First-principles data

At the LDA level, NbTiN2 in C2/m (uniaxial [100] strain of -1.6%) shows an electronic density of states near the Fermi level (within about 0.4 eV) of 0.417 states/eV per atom, a strain energy of 3.339 meV per atom and a tension-positive uniaxial stress of -6.701 GPa.
At the PBE level, Cu3MnNi4 in I4/mmm (ε_biax = +1% in the (001) plane) shows a lattice parameter a of 5.179 Å, a c lattice constant of 6.913 Å, a crystallographic density D_x of 8.604 g/cm³, an average nearest-neighbor distance ⟨d_NN⟩ of 2.518 Å, a shortest Mn–X distance (X in the first shell) of 2.518 Å and a longest Mn–X distance (X = first-shell neighbor) of 2.589 Å.
According to PBE, zinc telluride (ZnTe) (ε_biax = +1.2% in the (001) plane) has a crystallographic density D_x of 5.371 g/cm³, an average nearest-neighbor distance ⟨d_NN⟩ of 2.686 Å, a shortest Te–X distance (X in the first shell) of 2.686 Å, a longest Te–X distance (X = first-shell neighbor) of 2.686 Å and a relative change in the (001) interplanar spacing of -1.290 %. Experiment gives unstrained ZnTe (sphalerite, F-43m) a density of 5.668 g/cm³.
According to LDA, lead zirconate titanate 50/50 (Pb2ZrTiO6) in R3m has a calculated energy gap of 2.46 eV.
At the PET-OMat-S (machine-learned potential) level, Al2Ga3In3P8 in P3m1 shows a lowest optical phonon frequency at Γ (imaginary shown as negative) of 32.87 cm-1.
At the PBEsol level, ordered Ta0.4Nb0.6N in P-6m2 (+2.4% (0001) biaxial strain, out-of-plane dimension fixed) shows an average nearest-neighbor distance ⟨d_NN⟩ of 2.244 Å, a shortest Ta–X distance (X in the first shell) of 2.241 Å and a longest Ta–X distance (X = first-shell neighbor) of 2.251 Å.
At the r2SCAN level, AlB2-type holmium diboride (ε_biax = -2% in the (0001) plane) shows a total magnetic moment per atom of 1.33 Bohr magnetons per atom. When unstrained HoB2 (P6/mmm) is measured, the saturation moment per atom is 3.003 μB (single crystal, 2 K, SQUID magnetization at 5 T along the easy axis).
At the r2SCAN level, NiPdCoFe in Pmmm (uniaxial [010] strain of -3%) shows a calculated energy gap of 0.00 eV.
According to SevenNet-l3i5 (machine-learned potential), SnSi2Ge3 in Imm2 (uniaxial [010] strain of -2%) has a strain energy of 2.457 meV per atom and a tension-positive uniaxial stress of -1.639 GPa.
At the PBEsol level, Na4RbK3Se4 in P-43m shows a ΔH_f of -1.00 eV/atom.
At the r2SCAN level, MgCrFe4O8 in Imm2 shows a maximum local spin moment of 4.080 Bohr magnetons.
According to GW (G0W0 from PBE), cubic strontium zirconium oxide in Pm-3m has a calculated energy gap of 4.97 eV.
At the r2SCAN level, Ga4Ta2ScYAs4 in C222 shows an electronic density of states near the Fermi level (within about 0.4 eV) of 0.389 states/eV per atom.
At the PBE level, CoVSi in Pnma shows a lattice parameter a of 5.969 Å, a lattice constant b of 3.563 Å, a c lattice constant of 6.840 Å, a crystallographic density D_x of 6.299 g/cm³, an average nearest-neighbor distance ⟨d_NN⟩ of 2.340 Å and a shortest Co–X distance (X in the first shell) of 2.251 Å. Experimentally, CoVSi (Pnma) has a = 5.941 Å (powder, Guinier X-ray diffraction, on the paper's own axes).
According to SevenNet-l3i5 (machine-learned potential), Al2CdGeO6 in R3 has a bulk modulus K of 188 GPa.
At the PBE+U level, YGd3O6 in R-3 shows a total magnetic moment per atom of 0.00 Bohr magnetons per atom.
At the PBE level, ordered Sn0.0625Si0.4375Ge0.5 in Cm shows a cell volume per atom of 22.8 Å3/atom.
At the r2SCAN level, RhLi in P-6m2 shows an electronic density of states near the Fermi level (within about 0.2 eV) of 0.735 states/eV per atom and an avg. Fermi velocity v_F of 4.571 10⁵ m/s.
At the PET-OMat-S (machine-learned potential) level, In2PN in R3m shows a ΔH_f of 0.07 eV/atom.
At the LDA level, yttrium orthoniobate (YNbO4) in Cmmm (under 3 GPa pressure) shows a cell volume per atom of 12.6 Å3/atom. Experiment gives YNbO4 (C2/c) at ambient pressure a volume of 12.22 Å³/atom (diffraction).
According to r2SCAN, potassium tantalum oxide (KTaO3) in Pm-3m has a cell volume per atom of 12.8 Å3/atom. In the lab, it shows a volume of 12.69 Å³/atom (298 K, diffraction).
According to PET-OMat-S (machine-learned potential), rock-salt niobium(IV) carbide in Fm-3m has a bulk modulus K of 284 GPa. In the lab, NbC (Fm-3m) shows a bulk modulus of 300 GPa (ultrasonic).
According to PBEsol, Ni4HfSrSi4 in C2/m has a shortest Hf–X distance (X in the first shell) of 2.926 Å and a longest Hf–X distance (X = first-shell neighbor) of 3.097 Å.
According to r2SCAN, SnZrO3 in R3m (+1% biaxial strain in the (0001) plane) has an ε_s of 23.3.
At the CHGNet 0.3.0 (machine-learned potential) level, Ca3Hg2 in P4/mbm (-0.75% biaxial strain in the (110) plane) shows a cell volume per atom of 30.7 Å3/atom.
At the PBEsol level, Ni4CaSrAs4 in C2/m shows a cell volume per atom of 16.6 Å3/atom.
According to LDA, Hf2FeLiO6 in Pmm2 (under 8 GPa pressure) has an electronic density of states near the Fermi level (within about 0.2 eV) of 0.163 states/eV per atom, a DOS spin polarization near E_F of -54.88 % and a maximum local spin moment of 3.907 Bohr magnetons.
At the MACE-MPA-0 (machine-learned potential) level, Ga6P4SbAs in Pm (ε_biax = -3.6% in the (001) plane) shows a strain energy of 28.47 meV per atom and a direction-averaged in-plane stress σ_ip (positive for tension) of -5.823 GPa.
At the WC level, rock-salt tin antimonide (uniaxial [111] strain of -1%) (remark: doubtful: the k-mesh, or the interpolation on it, may be too coarse) shows an electronic density of states near the Fermi level (within about 0.2 eV) of 0.489 states/eV per atom and an avg. Fermi velocity v_F of 12.89 10⁵ m/s.
At the PBEsol level, ordered Zr0.5Ti0.5Si in Pmmm (under 8 GPa pressure) shows a cell volume per atom of 15.0 Å3/atom.
According to r2SCAN, lithium scandium tetrafluoride (LiScF4) in R-3m has a ΔH_f of -3.80 eV/atom.
According to r2SCAN, Pd3CoGe2Si2 in Pm has an electronic density of states near the Fermi level (within about 0.2 eV) of 0.278 states/eV per atom.